γ-AgI: calculated and measured properties

Lattice constant a
- calculated, DFT-HSE06: 6.625 Å
- calculated, BLYP: 6.817 Å
- calculated, HSEsol: 6.495 Å
- calculated, DFT-r2SCAN: 6.576 Å
- calculated, r2SCAN+D4: 6.539 Å
- calculated, PBE0: 6.62 Å
- calculated, DFT (LDA): 6.351 Å
- calculated, DFT-PBEsol: 6.448 Å
- calculated, PBE+D3(BJ): 6.497 Å
- calculated, r2SCAN+D3: 6.526 Å
- calculated, r2SCAN+rVV10: 6.518 Å
- calculated, DFT-PBE: 6.624 Å
- calculated, r2SCAN0: 6.594 Å
- calculated, revPBE: 6.747 Å
- measured: 6.47 Å (cF8)
- measured: 6.473 Å (sphalerite, 298 K)

Formation energy
- calculated, BLYP: -0.351 eV/atom
- calculated, r2SCAN+D4: -0.277 eV/atom
- calculated, RPBE: -0.312 eV/atom
- calculated, DFT-PBE: -0.274 eV/atom
- calculated, DFT-HSE06: -0.424 eV/atom
- calculated, r2SCAN+rVV10, corrected for spin-orbit coupling: -0.231 eV/atom
- calculated, DFT-r2SCAN: -0.308 eV/atom
- calculated, PBE0: -0.434 eV/atom
- calculated, r2SCAN+rVV10: -0.246 eV/atom
- calculated, r2SCAN, corrected for spin-orbit coupling: -0.293 eV/atom
- calculated, PET-OMat-S (machine-learned potential): -0.379 eV/atom
- calculated, r2SCAN0: -0.463 eV/atom
- calculated, DFT-PBEsol: -0.193 eV/atom
- calculated, DFT (LDA): -0.15 eV/atom
- measured: -14.91 kcal/mol, or -0.3233 eV/atom (formation enthalpy, zinc blende (γ))

Density
- calculated, DFT-PBEsol: 5.817 g/cm³
- calculated, PBE+D3(BJ): 5.687 g/cm³
- calculated, DFT (LDA): 6.09 g/cm³
- calculated, DFT-HSE06: 5.36 g/cm³
- calculated, r2SCAN+rVV10: 5.63 g/cm³
- calculated, DFT-PBE: 5.365 g/cm³
- calculated, r2SCAN+D4: 5.58 g/cm³
- calculated, DFT-r2SCAN: 5.48 g/cm³
- calculated, HSEsol: 5.69 g/cm³
- measured: 5.683 g/cm³ (miersite (α), 303 K)
- measured: 5.67 g/cm³ (miersite, calculated from X-ray cell)
- measured: 5.69 g/cm³ (miersite, cubic, 298 K, X-ray cell volume)
- measured: 5.68 g/cm³ (γ, 298 K)

Bulk modulus
- calculated, DFT-PBEsol: 34.43 GPa
- calculated, DFT-PBE: 26.01 GPa
- calculated, WC: 37.26 GPa
- calculated, PET-OMAD-S (machine-learned potential): 32.23 GPa
- calculated, r2SCAN+rVV10: 32 GPa
- calculated, MACE-MPA-0 (machine-learned potential): 24.86 GPa
- calculated, RPBE: 19.75 GPa
- calculated, DFT-r2SCAN: 29 GPa
- calculated, PET-OMat-S (machine-learned potential): 26.26 GPa
- calculated, GFN1-xTB (tight binding): 41.87 GPa
- measured: 24.3 GPa (zincblende)

Volume
- calculated, DFT-PBE: 36.39 Å³/atom
- calculated, revPBE+D3: 33.99 Å³/atom
- calculated, r2SCAN+rVV10: 34.61 Å³/atom
- calculated, HSEsol: 34.26 Å³/atom
- calculated, DFT-PBEsol: 33.51 Å³/atom
- calculated, SevenNet-0+D3(BJ) (machine-learned potential): 34.35 Å³/atom
- calculated, DFT (LDA): 32.02 Å³/atom
- calculated, BLYP: 39.6 Å³/atom
- calculated, MACE-MPA-0 (machine-learned potential): 36.55 Å³/atom
- calculated, r2SCAN+D4: 34.96 Å³/atom
- calculated, DFT-r2SCAN: 35.55 Å³/atom
- calculated, PBE0: 36.27 Å³/atom
- calculated, DFT-HSE06: 36.34 Å³/atom
- calculated, r2SCANh: 35.76 Å³/atom
- measured: 34.31 Å³/atom (diffraction)

Debye temperature
- calculated, DFT-PBEsol: 110 K
- calculated, DFT-PBE: 108.2 K
- calculated, r2SCAN+rVV10: 88 K
- calculated, GFN1-xTB (tight binding): 134.2 K
- calculated, PET-OMAD-S (machine-learned potential): 94.48 K
- measured: 130 K (zinc-blende, approximate rounded value, literature scatter up to 20%)
- measured: 134 K (zincblende)